Computed values

Q: What does HSE06 hybrid DFT give for La4RuZn2 (space group C2/m)?
A: The DOS within ~0.2 eV of EF is 0.668 states/eV per atom.

Q: What does DFT-LDA give for a sheet of ZrSHBr (remark: doubtful)?
A: The electron affinity χ is 4.9 eV.

Task: estimate the AM05 result for yttrium bismuth telluride (Y2BiTe) (space group R-3m).
Answer: calculated bandgap energy 0.0 eV

Q: What does HISS give for the (100) surface plane of Co-Pd compound Co3Pd (space group I4/mmm) (thickness t = 3.6 Å)?
A: The DOS within ~0.2 eV of EF is 0.285 states/eV per atom, the spin polarization around the Fermi energy is -1.97 % and the highest spin magnetic moment among all atomic sites is 2.037 Bohr magnetons.

Q: What does r2SCAN meta-GGA give for a phosphorus-for-oxygen substitution (next to 1 Mg and 2 Mo) in wolframite-type magnesium molybdate (12.5% P doping)?
A: The calculated width of the largest electronic gap close to EF is 0.951 eV and the calculated electronic gap between occupied and empty levels is 0.187 eV.
Experiment gives MgMoO4 (C2/m) an optical gap of 4.97 eV (the energy at which the edge's Urbach tails converge, from 100 to 500 K, by optical absorption, on a single crystal).

Task: estimate the GGA-PBEsol result for a selenium-for-oxygen substitution in pyrite-type lead(IV) oxide (space group Pa-3) (1 out of 16).
Answer: substitution energy 2.8 eV

Q: What does GGA-PBEsol give for the (100) surface of AlB2P2As (space group I-4m2) (8.6 Å film)?
A: The specific surface energy is 1.2 J/m2.

Task: estimate the PET-OMat-S (machine-learned potential) result for lanthanum cobalt arsenide (LaCoAs2) (space group P4/nmm) (remark: without LO-TO splitting).
Answer: top zone-centre optical mode 256 cm^-1

Q: What does optB88-vdW give for the (100) surface plane of Pt-Ag-Ga compound Pt2AgGa2 (space group P4/mbm) (thickness t = 3.7 Å)?
A: The DOS within ~0.2 eV of EF is 0.483 states/eV per atom.

Q: What does r2SCANh give for a neutral beryllium-on-zinc antisite in beryllium mercury zinc sulfide (Be2HgZnS4) (space group Cm) (supercell size: 32 atoms)?
A: The calculated width of the largest electronic gap close to EF is 2.854 eV and the calculated electronic gap between occupied and empty levels is 2.854 eV.

Q: What does DFT-LDA give for a 2D sheet of ReSTe (space group P-1) (number of layers: 3)?
A: The ionization energy is 5.2 eV.

Task: estimate the r2SCAN+D3(BJ)-ATM result for USeO5 (space group P21/m).
Answer: hole effective mass mh* harmonically averaged over directions 2.395 m₀

Q: What does GGA-PBEsol give for the Hf-Mn-Ga compound Hf2Mn3Ga (space group P63/mmc)?
A: The formation energy is -0.4 eV/atom.

Q: What does r2SCAN meta-GGA give for the (11-20) surface of Ba2SnTe3 (space group P-3m1) (7.1 Å film)?
A: The electron affinity χ is 2.9 eV.

Task: estimate the r2SCAN+SOC result for Ta substituting for Sc in ScHfIr2 (space group P4/mmm) (1 in 8).
Answer: substitution energy 1.7 eV

Task: estimate the GGA-PBEsol result for a lead-for-gallium substitution in W-Cr-Ga compound WCr4Ga (space group F-43m) (1 out of 4).
Answer: DOS within ~0.4 eV of EF 0.819 states/eV per atom

Q: What does GGA-PBEsol give for a chromium-for-indium substitution (site 1 of 2) in bixbyite indium sesquioxide (1 out of 16)?
A: The total magnetic moment per cell is 2.926 Bohr magnetons and the highest spin magnetic moment among all atomic sites is 2.494 Bohr magnetons.

Q: What does optB86b-vdW give for Bi substituting for Au (6-fold site) in Ni3Au3Te8 (space group R-3m) (1 in 6) (remark: doubtful: it includes the strain energy of another functional's geometry)?
A: The substitution energy is 0.3 eV.

Q: What does HSE06 hybrid DFT give for a neutral Mg-on-Nb antisite (6-fold site) in Mg2Nb2O7 (space group P-1) (44-atom cell, from the pure elements)?
A: The E_f is 8.4 eV.

Q: What does GGA-PBEsol give for BaSrLaTaO6 (space group Cm) (remark: doubtful)?
A: The hole effective mass mh* harmonically averaged over directions is 3.202 m₀.

Task: estimate the Stillinger-Weber (force field) result for Hg4Zn5CdS6Te4 (space group Cm).
Answer: bulk modulus B0 72 GPa

Q: What does SOGGA give for the Ag-Cu compound Ag2Cu7 (space group I4/mmm) (remark: doubtful: it includes the strain energy of another functional's geometry)?
A: The formation energy is 0.1 eV/atom.

Q: What does HSE06 hybrid DFT give for the (100) surface plane of magnesium mercury telluride (MgHg2Te3) (space group Cmc21) (thickness t = 20.6 Å)?
A: The calculated bandgap energy is 1.5 eV.

Task: estimate the r2SCAN meta-GGA result for the (010) surface plane of aluminium oxide (Al2O3) (space group C2/c) (thickness t = 5.7 Å).
Answer: specific surface energy 1.8 J/m2
When Al2O3 (phase not stated) is measured, the mean surface energy is 0.905 J/m² (face).